First-principles data

Formula & Space group & Case & Functional & Remark & Top optical phonon [cm-1] & expt. \\
\hline
wolframite InTaO4 & P2/c & +1% biaxial strain in the (001) plane, other dimensions held & r²SCAN & without LO-TO splitting & 801 & unstrained InTaO4 (P2/c): highest zone-centre phonon = 829 cm⁻¹ (powder, Raman scattering) \\
Ge1 Hf4 Ni1 & I422 & - & MACE-MPA-0 (machine-learned potential) & without LO-TO splitting & 202 & - \\